We ran PBEsol on ordered In₀.₇₅Al₀.₂₅N (space group Pm, no. 6) (uniaxial [100] strain of +2%, laterally clamped) (remark: doubtful: the gap is so narrow that the bands may be inverted) and found that its average electron effective mass is 0.05 m_e. When VWSb2 (space group P-3m1) is calculated with PET-OMat-S (machine-learned potential), the heat of formation is 0.4 eV atom⁻¹. We ran r²SCAN+rVV10 on CaCo2Si4O12 (space group C2) (remark: doubtful: differences from other cells or methods may come from unequal k-meshes, smearings or other settings) and found that its largest local magnetic moment (spin contribution) is 3.031 Bohr magnetons. When InGa3Al2N6 (space group P3m1) is calculated with PBE, the hole conductivity effective mass (directional harmonic mean) is 0.706 m_e. When AgTe (space group Pnma) (-2.4% biaxial strain in the (001) plane) is calculated with PBE, the average electron effective mass is 0.16 m_e. We ran PET-OMat-S (machine-learned potential) on YInN₂ (yttrium indium nitride) (space group Cmmm, no. 65) and found that its lowest q = 0 optical phonon frequency ν_opt (minus sign if imaginary) is 97.88 cm⁻¹. We ran r2SCAN on ordered Ge₀.₅Si₀.₅SSe (space group P1, no. 1) (58% unlike-species pairs, P1 ordering) and found that its density ρ is 3.530 g/cm³, its average distance from each atom to its closest neighbor is 2.200 angstrom, its a is 6.061 angstrom, its lattice parameter b is 6.152 angstrom and its unit-cell parameter c is 8.193 angstrom. We ran PBE+U on Rb₂MgNiF₆ (rubidium magnesium nickel fluoride) (space group R3̄m, no. 166) and found that its heat of formation is -3.1 eV atom⁻¹. When AuCd₂ intermetallic (space group Fm3̄m, no. 225) is calculated with PBEsol, the density ρ is 10.45 g/cm³, the average distance from each atom to its closest neighbor is 2.792 angstrom, the a is 6.449 angstrom and the mean distance d_avg of the 4 nearest atoms from the Cd site is 2.792 angstrom. When hcp Li (space group P63/mmc) (+3.6% biaxial strain in the (11-20) plane) is calculated with optB88-vdW, the volume is 21 Å³/atom. In the lab, unstrained Li (P63/mmc) shows a volume of 21.34 Å³/atom (78 K, diffraction). When CeRu2Si2 (space group I4/mmm) (-2% uniaxial strain along [100]) is calculated with PBEsol, the unit-cell parameter c is 9.636 angstrom, the density ρ is 8.035 g/cm³, the average distance from each atom to its closest neighbor is 2.511 angstrom, the shortest Si–neighbor distance in the first coordination shell is 2.357 angstrom, the maximum first-shell bond length around silicon is 2.517 angstrom and the ⟨ε⊥⟩ is 0.724 %. When unstrained CeRu2Si2 (I4/mmm) is measured, a = 4.185, c = 9.794 Å (diffraction). We ran HSE06 on SnO₂ (tin oxide) (space group Fd3̄m, no. 227) (in the TiO₂ lattice) and found that its computed minimum direct band gap is 5.453 eV. As measured, unstrained SnO2 (rutile, P42/mnm) has a band gap of 3.5 eV. We ran SevenNet-l3i5 (machine-learned potential) on CdCoO₂ (cadmium cobalt oxide) (space group P4̄m2, no. 115) (remark: not the ground state) and found that its lowest q = 0 optical phonon frequency ν_opt (minus sign if imaginary) is 88.74 cm⁻¹. We ran PET-OMat-S (machine-learned potential) on HgAs₂O₆ (space group P3̄1m, no. 162) (remark: without LO-TO splitting) and found that its highest Γ-point phonon frequency is 690 cm⁻¹. We ran LDA on La2O3 (space group P-3m1) (+2.4% biaxial strain in the (10-10) plane) and found that its strain energy Es is 6.859 meV atom⁻¹ and its average in-plane stress (tensile positive) is 2.982 GPa. We ran LDA on ZrSiC₂ (space group P6₃mc, no. 186) and found that its computed band gap is 0.8 eV.